Calculated properties

Cd3HgSe4 (P-43m) was studied in HSEsol, where its calculated band gap equals 0.98 eV.
MgZnGe₂O₆ (R3, rhombohedral) was studied in rigid-ion Morse (force field) (remark: without LO-TO splitting), where its highest-frequency Γ mode without LO–TO splitting equals 865 cm-1.
TiW (Pm-3m) (+1% biaxial strain in the (001) plane) was studied in EAM (force field), where its strain-induced change in total energy equals 3.174 meV per atom and its average of the two in-plane principal stresses (tension taken as positive) equals 3.063 GPa.
intermetallic Ta₂NbCo₉ (P3̄m1, trigonal) (+2% biaxial strain in the (10-10) plane, other dimensions held) was studied in PBE, where its density of electronic states g(E) within roughly 0.4 eV on either side of the Fermi level equals 1.161 states/eV per atom and its average of the two in-plane principal stresses (tension taken as positive) equals 10.49 GPa.
Within PBE, ZrTi3Si3Ge (Pm) (+0.75% biaxial strain in the (010) plane) is found to have a density of electronic states g(E) within roughly 0.2 eV on either side of the Fermi level of 0.310 states/eV per atom, a strain-induced change in total energy of 1.467 meV per atom and an average of the two in-plane principal stresses (tension taken as positive) of 1.826 GPa.
Within TPSS, LaSnAlTiO₆ (F4̄3m, cubic) (-3.6% uniaxial strain along [001]) is found to have a conduction-band effective mass of 1.34 m₀.
Within r²SCAN+rVV10, Pb3HfZr2Se9 (P3m1) is found to have a reciprocal of the direction-averaged inverse hole effective mass of 0.642 m₀.
ZrHf₂C₂Si (P3m1, trigonal) (-2.4% biaxial strain in the (0001) plane) was studied in PBEsol, where its calculated band gap equals 0.00 eV.
Within PBEsol, Nb₂TiVSe₈ (niobium titanium vanadium selenide) (C2/m, monoclinic) is found to have a d_min(Se–first shell) of 2.471 Å and a maximum distance from Se to its first-shell neighbors of 2.574 Å.
Within PBEsol, TaVMoO₈ (tantalum vanadium molybdenum oxide) (Cm, monoclinic) (-1.5% biaxial strain in the (010) plane) is found to have a volume per atom of 13.0 Å^3/atom.
Within PBEsol, antiperovskite Cr₃GaN is found to have a Voigt-Reuss-Hill Poisson ratio ν_VRH of 0.294, a polycrystalline P-wave velocity of 7.612 km s⁻¹, an aggregate shear-wave velocity V_S of 4.108 km s⁻¹ and a Debye temperature derived from elastic moduli of 618.0 K.
Within PBE+U, intermetallic GdCo₂Pb₉ (P6/mmm, hexagonal) is found to have an E_form of 0.26 eV atom⁻¹.
Within PBE, Y₂ScGaN₄ (yttrium scandium gallium nitride) (R3̄m, rhombohedral) (on the lattice of Y2ScInN4) (remark: without LO-TO splitting) is found to have a highest-frequency Γ mode without LO–TO splitting of 547 cm-1.
Sr2ZrLaO6 (Fm-3m) was studied in r²SCAN+rVV10, where its density of electronic states g(E) within roughly 0.2 eV on either side of the Fermi level equals 0.684 states/eV per atom.
L12 Ni₃Pd (Pm3̄m, cubic) was studied in SevenNet-l3i5 (machine-learned potential) (remark: without LO-TO splitting), where its highest-frequency Γ mode without LO–TO splitting equals 236 cm-1.
Within PBE, ordered Hf₀.₇₅Zr₀.₂₅Se₂ (Pmm2, orthorhombic) is found to have a calculated band gap of 0.17 eV.
AlTaO₄ (aluminum tantalum oxide) (Cmmm, orthorhombic) was studied in r2SCAN, where its volume per atom equals 10.3 Å^3/atom. In the lab, AlTaO4 (C2/m) shows a volume of 11.73 Å³/atom (diffraction).
wurtzite InSb was studied in PBEsol, where its volume per atom equals 34.7 Å^3/atom. Experimentally, InSb (F-43m) has a volume of 33.98 Å³/atom (diffraction).
Within PET-MAD-S 1.6 (machine-learned potential), intermetallic TiWAl₂ (P3m1, trigonal) is found to have a lowest Γ-point phonon frequency excluding acoustic modes (imaginary reported as negative) of -98.23 cm-1.
Within MS2, Pd₂InSb (palladium indium antimonide) (Pmn2₁, orthorhombic) (remark: doubtful: it includes the strain energy of another functional's geometry) is found to have an E_form of -0.53 eV atom⁻¹.
Within HSE06@PBE, BaPbHf2O6 (P4/mmm) (-4.5% biaxial strain in the (001) plane) is found to have a calculated band gap of 4.57 eV.
Within PBEsol, InAl5 (C2/m) (+4.5% uniaxial strain along [001]) is found to have a volume per atom of 17.8 Å^3/atom.
Within PBEsol, TaNbCN (P3m1, trigonal) (at 7.5 GPa) is found to have a density of electronic states g(E) within roughly 0.2 eV on either side of the Fermi level of 0.386 states/eV per atom and a ⟨v_F⟩ of 4.729 10⁵ m/s.
intermetallic AuNiCd₂Pb₂ (F222, orthorhombic) was studied in AM05, where its calculated band gap equals 0.00 eV.